Simulation summary

When Cu4Cd2HfSnS8 (Amm2) (-1.6% uniaxial strain along [100]) is calculated with HSE06, the volume is 21.4 Å³/atom.
When BiSbSeTe2 (R3m, no. 160) is calculated with SCAN+rVV10, the volume is 31.5 Å³/atom.
When vacancy-ordered double perovskite rubidium hexachloroplatinate(IV) is calculated with r2SCAN+D3(BJ)-ATM, the hole mass (harmonic mean over directions) is 2.678 m_e.
We ran HSE06 on Cd2PbSe2Te (P3m1) (on the lattice of Cd2HgSe2Te) and found that its calculated band gap is 1.17 eV.
We ran PET-OMat-S (machine-learned potential) on ordered In0.4Ga0.6P (Cm, no. 8) and found that its volume is 23.0 Å³/atom.
We ran PBEsol on PuGe2 (C2/c, no. 15) (uniaxially strained by +1.5% along [001]) (remark: doubtful: the cells may differ in a second way, such as a distortion that only some of them made, so their differences needn't come from the stated change) and found that its volume is 20.5 Å³/atom. When unstrained PuGe2 (I41/amd) is measured, the volume is 19.36 Å³/atom (diffraction).
When Sc3Cu4 (I4/mmm, no. 139) (biaxially strained by +0.8% in the (001) plane) is calculated with SevenNet-0 (machine-learned potential), the volume is 16.6 Å³/atom.
We ran PBEsol on Ni3Bi (I4/mmm) and found that its density of states within about 0.2 eV of the Fermi level is 0.872 states/eV per atom, its mean Fermi velocity is 3.328 10⁵ m/s, its shear modulus (Hill average) is 39.23 GPa, its Young's modulus (Hill average) is 108.9 GPa, its elastic constant C11 is 213.6 GPa and its elastic constant C12 is 134.4 GPa.
When GeSi3C3Sn (P3m1, no. 156) (uniaxially strained by -1% along [0001]) is calculated with M06-SX, the density of states within about 0.4 eV of the Fermi level is 0.073 states/eV per atom.
We ran r²SCAN on NaAu3MnTe4 (P-43m, no. 215) (remark: doubtful) and found that its density of states within about 0.2 eV of the Fermi level is 0.448 states/eV per atom.
We ran r²SCAN on InSc2Al4N7 (R3m) (-1% biaxial strain in the (0001) plane) and found that its hole mass (harmonic mean over directions) is 0.760 m_e, its energy relative to the unstrained cell is 3.080 meV/atom and its mean in-plane stress, positive in tension is -3.852 GPa.
When KAlSe2 (I4/mcm, no. 140) ((001) plane strained biaxially by +2.4%, remaining dimensions unchanged) is calculated with PBEsol+D3(BJ) (remark: doubtful), the hole mass (harmonic mean over directions) is 0.760 m_e.